When Sr2Si (Pnma) is calculated with HSE06+D3, the V/N is 31.1 A^3/atom. Experiment gives it a volume of 33.35 Å³/atom (diffraction).
When As2TeSe2 (C2/m) is calculated with r2SCAN meta-GGA, the electron-phonon coupling strength calculated with r2SCAN at a hole concentration of 0.1 per atom is 0.85, the logarithmic average phonon frequency ω_log at 0.1 holes per atom in r2SCAN is 7.1 meV, the r2SCAN superconducting transition temperature from anisotropic theory with 0.1 holes per atom is 4.2 K and the r2SCAN Tc for p-type doping of 0.1 holes per atom is 4.1 K.
We ran r2SCAN meta-GGA on Na8SnO6 (P63cm) and found that its net magnetic moment μ is 0.00 μB/atom.
We ran r2SCAN meta-GGA on zinc-blende CdS and found that its V/N is 25.4 A^3/atom. Experimentally, it has a volume of 24.81 Å³/atom (diffraction).
When CdInAsS (R3m) is calculated with vdW-DF-cx, the density is 5.19 g cm⁻³ and the energy relative to the most stable decomposition products is 19 meV per atom.
When TiCuAl2 (P4/mmm) is calculated with r2SCAN meta-GGA, the enthalpy of formation is -0.41 eV/atom.
We ran r²SCAN+U on Ca2MnSbO6 (P2_1/m) and found that its largest atom-resolved magnetic moment is 3.40 μ_B, its μ0M is 0.00 T and its energy change from FM to the most stable non-FM ordering is -2 meV per magnetic atom.
We ran r2SCAN meta-GGA on CsMgScS3 (Cmcm) and found that its density is 3.12 g cm⁻³, its energy relative to the most stable decomposition products is 34 meV per atom and its cohesion energy is 4.40 eV/atom.
When Sc4MgAg3 (Pmmm) is calculated with r2SCAN meta-GGA, the ρph(300 K) along the best-conducting direction (r2SCAN, SOC-corrected where applicable) is 31.33 uOhm cm.
We ran r2SCAN meta-GGA on the (111) face of YRhGa3Ge (Cmcm) and found that its WF is 3.86 eV.
When Ga2AlN3 (Cmc2_1) is calculated with G0W0@r²SCAN (with r²SCAN's spin-orbit coupling added), the theoretical Eg^dir (G0W0+SOC) is 4.42 eV and the theoretical G0W0+SOC direct–fundamental gap difference is 0.00 eV.
When Na2ZnSiTe4 (I-4) is calculated with HSE06 hybrid DFT, the theoretical smallest valence-to-conduction band separation at the same k-point is 2.57 eV.
We ran PBE0 on ZnHfO3 (R-3c) and found that its enthalpy of formation is -2.73 eV/atom.
When C15 HfMo2 is calculated with r2SCAN meta-GGA, the rms electron velocity at the Fermi level is 6.14 10⁵ m/s, the plasma energy along the a direction is 5.13 eV, the plasma frequency along the b axis is 5.13 eV and the Drude plasma frequency for E ∥ c is 5.13 eV.
When Y2TeS2 (P-3m1) is calculated with HSE06+D3, the enthalpy of formation is -2.19 eV/atom.
We ran HSE06 hybrid DFT on ZrS3 (P21/m) and found that its theoretical bandgap energy is 1.98 eV. Measurements on ZrS3 (P21/m) find an optical gap of 2.2 eV (ZrSe3 type, optical absorption).